Computed values

YNi2Zn4, slab model of the (100) surface, thickness ≈ 10 Å, indices referred to the ordered cell, Ag substituted for the outermost Zn / HSE06 hybrid DFT / calculated Eg: 0.00 eV
Mg3Bi2, slab model of the (0001) surface, around 14 Å in thickness / BEEF-vdW / calculated Eg: 0.41 eV
orthorhombic CaRhBi (Pnma, #62), (110)-oriented surface, film thickness 7.9 Å / r2SCAN meta-GGA / calculated Eg: 0.00 eV
rhombohedral Ba2AuO2Br (R-3m, #166) / HSE06 hybrid DFT / calculated Eg: 3.55 eV
orthorhombic SrSnO3 (Pnma, #62), (001)-oriented surface, film thickness 5.7 Å / HSE06 hybrid DFT / calculated Eg: 3.54 eV [experimental value: SrSnO3 (Pnma): optical gap = 3.88 eV (298 K, direct allowed, undoped sample, UV-visible absorption)]
monoclinic Bi2MoO6 (C2/m, #12) / mBJ / calculated Eg: 1.91 eV [experimental value: Bi2MoO6 (γ, Pca21): optical gap = 2.84 eV (powder, direct-gap Kubelka-Munk plot, 16 nm crystallites, diffuse reflectance)]
orthorhombic TiNi2Cu (Pmmn, #59) / PBEsol+DMFT / calculated Eg: 0.00 eV
orthorhombic Sr3AsSb (Pmmn, #59), (100)-oriented surface, film thickness 9.5 Å / DFT (PBEsol) / calculated Eg: 0.44 eV
triclinic ordered Cu2GeTe1.5Se1.5 (P1, #1) / r2SCAN50 / calculated Eg: 2.69 eV
rhombohedral Nb6Ni7 (R-3m, #166), (10-11)-oriented surface, film thickness 4.1 Å / HSE06 hybrid DFT / calculated Eg: 0.00 eV
orthorhombic BaVS3, (110)-oriented surface, film thickness 5.7 Å / HISS (remark: doubtful) / calculated Eg: 0.84 eV
hexagonal CuTiGe (P63mc, #186), (11-20)-oriented surface, film thickness 8.1 Å / OFR2 / calculated Eg: 0.00 eV
tetragonal SrPdZnSn2 (P4/nmm, #129), (100)-oriented surface, film thickness 9.1 Å / DFT (PBEsol) / calculated Eg: 0.00 eV
tetragonal SrLaSi4 (I-4m2, #119), (100)-oriented surface, film thickness 4.4 Å / MS-PBEl / calculated Eg: 0.00 eV
CoSeBr (C2/m), sheet, 1 layer / rVV10 / calculated Eg: 0.78 eV
orthorhombic Ag2GeS3 (Cmc21, #36) / GW (G₀W₀@HSE06) / calculated Eg: 2.05 eV [experimental value: band gap = 1.98 eV (optical absorption edge)]
monoclinic Ge3S2I2 (C2/m, #12) / rVV10 / calculated Eg: 1.06 eV
SrTe2 (I4/mcm), (100) surface, 10.4 Å film / r2SCAN+SOC / calculated Eg: 1.25 eV
Mg5S4Te (I4/m) / r2SCAN meta-GGA / calculated Eg: 2.72 eV
monoclinic La8PtAu2 (C2/m, #12), (110)-oriented surface, film thickness 10.0 Å / HSE12s / calculated Eg: 0.00 eV
monoclinic RbAuSeS2 (C2/c, #15), (010)-oriented surface, film thickness 12.4 Å / sX-LDA / calculated Eg: 2.22 eV
orthorhombic ordered CdS0.4Te0.6 (Imm2, #44), (100)-oriented surface, film thickness 4.4 Å / HISS / calculated Eg: 3.21 eV
monoclinic FeCr2Se4 (C2/m, #12), (010)-oriented surface, film thickness 7.2 Å / HSE06 hybrid DFT (remark: doubtful) / calculated Eg: 0.34 eV
Li2PbGeS3Se (Cm), (010) surface, 9.2 Å film / HSE03 / calculated Eg: 2.67 eV